Simulation summary

compound, symmetry, case, measured, theory, volume per atom [A^3/atom]
tetragonal AgCo3Ti8, P4/mmm, -, -, EAM (force field), 16
LuZr8, P6/mmm, -, -, DFT (PBEsol), 23
LaTaN2O, Fmmm, +0.75% biaxial strain in the (001) plane, -, DFT (PBEsol), 13
rhombohedral GdOH, R-3m, +1.5% biaxial strain parallel to (0001), -, r2SCAN meta-GGA, 14
BaF2, P4/nmm, -, BaF2 (Fm-3m): volume 19.86 Å³/atom (diffraction), DFT (PBEsol), 18
orthorhombic In5Pd8Ni, Amm2, -, -, DFT (PBEsol), 16
SrSi2-type BaSi2, -, at 3 GPa, BaSi2 (P-3m1) at ambient pressure: volume 25.20 Å³/atom (diffraction), PET-OMat-S (machine-learned potential), 25
hexagonal LiBC, P6_3/mmc, -, -, DFT (PBEsol), 8
triclinic Sn2HgCdAg4S4Se4, P1, -, -, r2SCAN meta-GGA, 26
hematophanite (Fe3Pb4O8Cl), -, at 3 GPa, Fe3Pb4O8Cl (P4mm) at ambient pressure: volume 14.70 Å³/atom (diffraction), BEEF-vdW, 15
monoclinic C8H6Te2, P2_1/c, at 1.5 GPa, -, HSE06+D3, 12
CdPb4Te5, I4/mmm, -, -, DFT (PBEsol), 32
monoclinic Al8Ni4PtCo, P2/m, -, -, DFT (PBEsol), 13
hexagonal UO3, P6/mmm, -, UO3 (Pm-3m): volume 18.06 Å³/atom (diffraction), SCAN+rVV10, 13
monoclinic Pd2Ba2SeS3, C2, -, -, r2SCAN meta-GGA, 27
Cu4ZnCdSn2S8, C2, +2% biaxial strain in the (001) plane, -, HSE06 hybrid DFT, 21